Simulation summary

As measured, PbO (Pbcm) at ambient pressure has a volume of 19.08 Å³/atom (diffraction). Within r²SCAN+rVV10, β-PbO (Pbcm) (at 2 GPa) is found to have a V/N of 18.1 Å3/atom.

In3PBi2 (No. 123) was studied in r²SCAN, where its ρ_calc equals 8.380 g/cc, its avg. NN distance r_NN equals 3.159 Å, its lattice constant a equals 3.555 Å, its lattice parameter c equals 12.44 Å and its ⟨d⟩ from the Bi site to its 13 NNs equals 3.514 Å.

Within GGA-PBEsol, PtPd2Tl (No. 123) ((001)-plane biaxial strain: +1.6%, cell clamped out of plane) is found to have a DOS near E_F (about ±0.2 eV) of 0.892 states/eV per atom, a Fermi velocity averaged over the Fermi surface of 3.268 10⁵ m/s, an energy relative to the unstrained structure of 7.923 meV per atom and an average of the two in-plane principal stresses (tension taken as positive) of 5.486 GPa.

Within vdW-DF2, Ge2SeTe (No. 8) (remark: doubtful: it includes the strain energy of another functional's geometry) is found to have a total energy with respect to the R3m configuration with 40% unlike-atom pairs of -9.082 meV per atom.

SrTi3O7 (No. 11) (ε_[100] = -2%, uniaxial) was studied in GW (G₀W₀@HSE06), where its computed electronic band gap equals 4.69 eV.

C2H7N3S2 (No. 2) was studied in rVV10, where its E_f equals -0.04 eV atom⁻¹.

Ca3HfSnO7 (No. 107) was studied in evGW0@r²SCAN, where its computed electronic band gap equals 5.12 eV.

WRu3O8 (No. 12) (P = 5 GPa) was studied in PBEsol+DMFT, where its maximum dynamically screened moment of a d shell in the paramagnetic state equals 0.523 Bohr magnetons, its maximum equal-time d-shell moment equals 1.571 Bohr magnetons and its mass enhancement factor equals 1.526.

Mo7Co6 (R-3m) (+1.5% uniaxial strain along [1-100]) was studied in GGA-PBEsol, where its V/N equals 12.8 Å3/atom.

Within PET-MAD-S 1.6 (machine-learned potential), SrSb4 (No. 14) is found to have a Voigt–Reuss–Hill shear modulus of 8.22 GPa, a VRH-averaged elastic modulus E of 22.40 GPa, a polycrystalline Poisson's ratio ν (Hill average) of 0.363, a longitudinal wave speed c_L in a polycrystal of 2.820 km s⁻¹, a polycrystalline transverse sound velocity of 1.307 km s⁻¹ and a Debye temperature derived from elastic moduli of 128.5 K.

C18H10S4 (No. 2) was studied in rVV10 (remark: doubtful: the cell isn't fully relaxed; without LO-TO splitting), where its highest optical phonon frequency at Γ equals 3127 cm-1.

Within r²SCAN, delafossite CuMnO2 (No. 166) is found to have a total magnetic moment per atom of 1.00 μ_B/atom.

Within DD-r²SCANH, C25H23NO (No. 5) is found to have a computed electronic band gap of 3.83 eV.

Within HSE, Al5Ga2P6As (No. 160) (P = 4 GPa) is found to have a V/N of 19.9 Å3/atom.

Zr2PtNiSi4 (No. 6) (+1.5% (100) biaxial strain) was studied in r²SCAN, where its V/N equals 16.1 Å3/atom.

WNiGa (Cmmm) (on the lattice of WNiAl) was studied in SG4, where its DOS near E_F (about ±0.2 eV) equals 0.587 states/eV per atom.

Within r²SCAN, Rb2LaLuTe4 (No. 10) is found to have an orientationally averaged effective hole mass (harmonic average) of 0.426 mₑ, a Voigt–Reuss–Hill shear modulus of 16.93 GPa, a VRH-averaged elastic modulus E of 42.36 GPa, a polycrystalline Poisson's ratio ν (Hill average) of 0.251 and a longitudinal wave speed c_L in a polycrystal of 3.097 km s⁻¹.

Rb2AgYF6 (No. 225) was studied in HSE, where its V/N equals 19.4 Å3/atom.

Within rigid-ion Morse (force field), MgZn2O3 (No. 164) ((0001)-plane biaxial strain: +1.6%, cell clamped out of plane) is found to have an energy relative to the unstrained structure of 6.203 meV per atom and an average of the two in-plane principal stresses (tension taken as positive) of 6.487 GPa.

When S (R-3) at ambient pressure is measured, the volume is 24.10 Å³/atom (diffraction). Within PET-OMat-S+D3(BJ) (machine-learned potential), S (R-3) (at 1.5 GPa) is found to have a V/N of 20.3 Å3/atom.

Within optPBE-vdW, BaZrO3 (No. 140) (remark: doubtful) is found to have an orientationally averaged effective hole mass (harmonic average) of 1.420 mₑ.

Measurements on C4H20Cl6Ir2O6 (P-1) find a = 7.144, b = 7.488, c = 8.636 Å (single crystal, 100 K, single-crystal X-ray diffraction, on the paper's own axes). C4H20Cl6Ir2O6 (P-1) (-1.5% uniaxial strain along [100]) was studied in HSE06+D3, where its lattice constant a equals 7.021 Å, its lattice parameter b equals 7.427 Å, its lattice parameter c equals 8.644 Å, its ρ_calc equals 3.025 g/cc, its avg. NN distance r_NN equals 1.286 Å and its shortest bond length from C to its first coordination sphere equals 1.080 Å.

Ti4SnSiC2 (No. 187) (ε_[11-20] = -0.5%, uniaxial) was studied in r²SCAN+D3(BJ)-ATM, where its V/N equals 13.7 Å3/atom.

Within SevenNet-l3i5 (machine-learned potential), GeSiO4 (No. 65) is found to have an E_f of -2.10 eV atom⁻¹.